Q: What does PBEsol give for V₂NbMo (P4/mmm)?
A: The bulk modulus B is 210 GPa.

Task: estimate the SG4 result for ScZr₂HgN (P4/mmm).
Answer: single-crystal elastic constant C33 254.7 GPa, single-crystal elastic constant C44 88.75 GPa, Poisson's ratio ν_H in the Hill approximation 0.255, aggregate compressional wave velocity V_P 5.573 km s⁻¹, transverse elastic wave velocity in the polycrystal 3.195 km s⁻¹ and elastic Debye temperature θ_D 408.0 K

Q: What does PET-OMat-S (machine-learned potential) give for Ta₂Nb₂CN₃ (Pmm2)?
A: The bulk modulus B is 313 GPa.

Q: What does r2SCAN give for PbGeSi₂O₈ (Immm)?
A: The ρ is 6.668 g cm⁻³, the average nearest-neighbour interatomic distance is 1.832 angstrom, the lattice parameter a is 5.825 angstrom, the unit cell dimension b is 6.182 angstrom, the c lattice constant is 6.418 angstrom and the average nearest-neighbor distance at the 6-coordinate Pb site is 2.080 angstrom.

Measurements on Y2S3 (monoclinic, P21/m) find a band gap of 2.58 eV.
Q: What does DSH give for Y₂S₃ (P3̄m1)?
A: The theoretical smallest valence-to-conduction band gap at the same k-point is 3.409 eV.

Q: What does HSE06 give for NbVO5 (Pnma)?
A: The theoretical bandgap energy is 3.3 eV.

Q: What does r2SCAN give for MgLaAgIn (F-43m) (remark: without LO-TO splitting)?
A: The highest-frequency Γ mode without LO–TO splitting is 173 cm-1.

Q: What does r2SCAN give for Sr₂Sc₂Si₂PN₅ (P1) (remark: without LO-TO splitting)?
A: The highest-frequency Γ mode without LO–TO splitting is 911 cm-1.

Q: What does HSE03 give for W2TiMoTe8 (Pmm2)?
A: The density of electronic states g(E) within roughly 0.4 eV on either side of the Fermi level is 0.336 states/eV per atom.

Task: estimate the optB86b-vdW result for SrAu2ZnGa (I-4m2).
Answer: cell volume per atom 22 Å³ per atom

Task: estimate the WC result for HfRhP (P6̄2m) (at the lattice parameters of TaRhP).
Answer: density of electronic states g(E) within roughly 0.2 eV on either side of the Fermi level 0.505 states/eV per atom

Task: estimate the HSE06+D3 result for Au₂Al₂Se₃S (Pm).
Answer: lattice parameter a 4.997 angstrom, unit cell dimension b 6.164 angstrom, c lattice constant 6.582 angstrom, ρ 5.872 g cm⁻³, average nearest-neighbour interatomic distance 2.355 angstrom and β (conventional cell) 91.49 °

Task: estimate the PBEsol result for YScCu4 (C2/m).
Answer: ρ 6.785 g cm⁻³, average nearest-neighbour interatomic distance 2.648 angstrom, lattice parameter a 8.915 angstrom, unit cell dimension b 3.386 angstrom, c lattice constant 6.708 angstrom and β (conventional cell) 110.3 °

Task: estimate the PET-OMAD-S (machine-learned potential) result for TeO₃ (P6₃22).
Answer: mean phonon thermal conductivity κ_ph at a temperature of 300 K 28.02 W/m·K, lattice thermal conductivity perpendicular to the c axis at 300 K 19.84 W/m·K, c-axis κ_lat at 300 K 44.40 W/m·K and average lattice thermal conductivity of the isotopically pure crystal at 300 K 29.05 W/m·K

Q: What does PET-OMAD-S (machine-learned potential) give for L12 NbRu₃ (Pm3̄m) (uniaxially strained by +1% along [001]) (remark: without LO-TO splitting)?
A: The highest-frequency Γ mode without LO–TO splitting is 214 cm-1.

Q: What does HSE06 give for Mg₄GeSe₂S₃ (Cm)?
A: The hole effective mass (harmonic mean over directions) is 0.177 m_e, the highest zone-center phonon frequency of the computed cell is 284.8 cm-1 and the excess enthalpy over a mechanical mixture of I4 Mg₄GeS₅ and I4 Mg₄GeSe₅ is 9.358 meV atom⁻¹.

Experimentally, unstrained CuGaS2 (I-42d) has a volume of 18.72 Å³/atom (diffraction).
Task: estimate the PBEsol result for chalcopyrite CuGaS₂ (I4̄2d) (uniaxially strained by -2% along [110]).
Answer: cell volume per atom 18 Å³ per atom

Task: estimate the PET-OMAD-S (machine-learned potential) result for Zr2TiNi (P4/mmm).
Answer: cell volume per atom 18 Å³ per atom

Task: estimate the TASK result for Cs₂Mg₂Au₂Se₃S (Cm).
Answer: electron effective mass 0.47 m_e

Q: What does HSE06 give for YCo₄Ga (F4̄3m) (uniaxially strained by -2% along [001])?
A: The cell volume per atom is 15 Å³ per atom.

Experimentally, HfO2 (hafnia) has a formation enthalpy of -3.8457 eV/atom (298.15 K).
Q: What does AM05 give for o-HfO₂ (Pca2₁) (remark: doubtful: it includes the strain energy of another functional's geometry)?
A: The enthalpy of formation is -3.5 eV/atom.

As measured, unstrained NiO (rhombohedral, R-3m) has an ordered moment of 2 μB (for Ni, neutron diffraction).
Q: What does DD-PBE0 give for NiO (R-3m) (-2.25% uniaxial strain along [11-20], other dimensions held)?
A: The highest spin moment of any atom is 1.406 μ_B.

Task: estimate the HSE06 result for RhPt₂Zn (P4/mmm).
Answer: enthalpy of formation -0.4 eV/atom

Q: What does HISS give for YNi₄Ge (Cmmm)?
A: The cell volume per atom is 14 Å³ per atom.